First-principles data

At the DFT (PBEsol) level, HfZrN2 (P4/mmm) (under +1% of biaxial strain in the (001) plane) shows a unit cell dimension a of 3.232 Å and a cell length c of 4.516 Å.
In experiments on BiSeI (Pnma), a = 8.707, b = 4.22, c = 10.584 Å (on the paper's own axes). At the PBE+D3(BJ) level, bismuth selenoiodide (Pnma) shows a unit cell dimension a of 8.658 Å, a unit-cell parameter b of 4.208 Å and a cell length c of 10.51 Å.